crystal; space group; case; theory; remark; ΔE_f [eV per atom]; measured
LiIn2; P-3m1; -; PET-OMAD-S (machine-learned potential); -; -0.18; -
Cd1 Hg1 S1 Se1; Pmm2, #25; -; LDA; -; -0.43; -
cubic perovskite YAlO3; Pm-3m; -; optB88-vdW; -; -3.60; YAlO3 (perovskite, Pnma): formation enthalpy = -1813.4 kJ/mol (298 K)
Cr1 F6 K2 Rb1; Fm-3m, #225; -; PBE+U; -; -3.06; -
Fe1 S2 Sb1 Te2; P-6m2, #187; -; PET-OMat-S (machine-learned potential); doubtful: it relaxed to a cell whose proportions differ from the given one's by over 8%; 0.04; -
Ga3 Lu1 O6; R3, #146; -; PBEsol; doubtful: it includes the strain energy of another functional's geometry; -2.29; -
rhombohedral double perovskite Ba2BiSbO6; -; -; PBE; -; -2.01; -
C2 Pb1 Si2 Sn1; P3m1, #156; -; rev-vdW-DF2; -; 0.05; -
Cs1 Cu1 O1; Cmcm, #63; -; RPBE+D3; -; -0.86; -
Si4 Ta1 Ti1; Amm2, #38; -; PBEsol; -; -0.51; -
Mg2 O4 Si1; P-3m1, #164; starting from the C2/m structure; PBE+D4; doubtful: it includes the strain energy of another functional's geometry; -2.57; Mg2 O4 Si1 (forsterite, Pnma): formation enthalpy = -2178.5 kJ/mol (298 K)
NiAs-type CrAs; -; -; LDA; -; -0.15; -
CdZn3S2Te2; Amm2; Imm2 order; PET-MAD-S 1.6 (machine-learned potential); -; -0.71; -
Au1 Nb1 O6 Sr2; Fm-3m, #225; -; PBE+rVV10L; doubtful: it includes the strain energy of another functional's geometry; -2.08; -
Cu1 Si2 Zr1; P4/nmm, #129; -; PBE; doubtful: it includes the strain energy of another functional's geometry; -0.52; -
Re1 S2 Se2 Sn1; P3m1, #156; -; PBE; doubtful: it includes the strain energy of another functional's geometry; -0.02; -
γ-Si3N4; Fd-3m, #227; -; MACE-MPA-0 (machine-learned potential); -; -1.02; formation enthalpy = -776 kJ/mol, or -1.149 eV/atom (powder, oxide melt drop solution calorimetry)
Ag1 Sb2; P21/c, #14; -; PBE+D3(BJ); -; 0.14; -
Hf2 K1 La1 O6; Amm2, #38; -; revPBE; -; -3.15; -
MoRuGe2; P21; -; rVV10; doubtful: it includes the strain energy of another functional's geometry; -0.07; -
Al1 As1 B1 N1; P3m1, #156; -; LDA; -; -0.53; -
N2 P2 Sn3; P21/m, #11; -; SevenNet-0 (machine-learned potential); doubtful: it relaxed to a cell whose proportions differ from the given one's by over 8%; 0.28; -
Ga1 O1 Rb1 Se1; Pmm2, #25; -; PBEsol; -; -1.11; -
Mo3 Re1 S8; Pmm2, #25; -; PBE+D3(BJ); -; -0.86; -